First-principles data

| compound | symmetry | system | theory | remark | result | experiment |
|---|---|---|---|---|---|---|
| tetragonal Li3PS4 | I-42m, No. 121 | under uniaxial strain of -1% in the [110] direction | DFT-PBEsol | - | lattice constant a 5.520 Å; lattice constant c 10.03 Å; density 1.956 g/cm³; mean distance to the nearest neighbour 2.191 Å; shortest distance from P to its first shell of neighbours 2.053 Å; longest distance from P to its first shell of neighbours 2.054 Å | - |
| rhombohedral ordered HgS0.5Te0.5 | R3m, No. 160 | +1.5% axial strain along [11-20] at fixed cross-section | DFT-PBEsol | - | density of states within about 0.2 eV of the Fermi level 0.072 states/eV per atom | - |
| orthorhombic cobalt cadmium hydride (CoCdH3) | Cmcm, No. 63 | under 4 GPa pressure | r2SCAN+rVV10 | - | calculated band gap 0.00 eV | - |
| tetragonal Rb2Mg2SbBi | P4mm, No. 99 | at the lattice parameters of K2Mg2SbBi | HSE06@PBE | - | calculated smallest direct gap 1.551 eV | - |
| trigonal strontium zirconium titanium oxide (Sr3ZrTi2O9) | P-3m1, No. 164 | under uniaxial strain of +3% in the [0001] direction | DFT (LDA) | - | lattice constant a 5.521 Å; lattice constant c 7.046 Å; density 5.301 g/cm³; mean distance to the nearest neighbour 2.102 Å; shortest distance from Sr to its first shell of neighbours 2.724 Å; longest distance from Sr to its first shell of neighbours 2.998 Å | - |
| monoclinic TiSi2O6 | C2, No. 5 | under biaxial strain of -1.6% in the (001) plane | DFT-PBEsol | - | energy relative to the unstrained cell 1.850 meV/atom; mean in-plane stress, positive in tension -0.888 GPa | - |
| L1₁-ordered CuPt | - | - | DFT-PBEsol | doubtful | density of states within about 0.2 eV of the Fermi level 0.424 states/eV per atom | - |
| cubic magnesium silicide (Mg2Si) | Fm-3m, No. 225 | - | DFT-r2SCAN | - | volume 21.1 Å³/atom | volume 21.34 Å³/atom (diffraction) |
| cubic intermetallic PtFe | Pm-3m, No. 221 | - | DFT-r2SCAN | not the ground state | magnetic moment 1.81 μB/atom | PtFe (P4/mmm): net moment 1.7 μB/atom |
| CsCl-type ScAg | - | - | optB88-vdW | - | density of states within about 0.2 eV of the Fermi level 0.853 states/eV per atom; mean Fermi velocity 4.283 10⁵ m/s | - |
| hexagonal AlBN2 | P-6m2, No. 187 | - | PBE+D4 | - | volume 11.9 Å³/atom | - |
| monoclinic intermetallic PdNi2 | C2/c, No. 15 | under biaxial strain of -1.6% in the (010) plane | DFT-PBEsol | - | lattice constant a 4.381 Å; lattice constant b 7.787 Å; lattice constant c 4.387 Å; density 10.57 g/cm³; mean distance to the nearest neighbour 2.508 Å; shortest distance from Ni to its first shell of neighbours 2.503 Å | - |
| trigonal Hg2AsF | P3m1, No. 156 | - | DFT-PBEsol | - | density of states within about 0.2 eV of the Fermi level 0.286 states/eV per atom; mean Fermi velocity 6.442 10⁵ m/s | - |
| ordered GaSe0.25S0.75 | - | two-dimensional crystal, uniaxially strained in-plane by +1.6%, normal to a shortest lattice vector, remaining dimensions unchanged | DFT (LDA) | doubtful | electron affinity 4.16 eV | - |
| tin platinum sulfide (SnPtS4) | - | two-dimensional crystal, uniaxial ε = +3% along the shortest lattice translation | DFT-r2SCAN | - | electron effective mass 0.54 m_e | - |
| tetragonal ordered AgAl0.5Ga0.5Se2 | I-4, No. 82 | - | PBEsol+D3(BJ) | - | bulk modulus 67 GPa | - |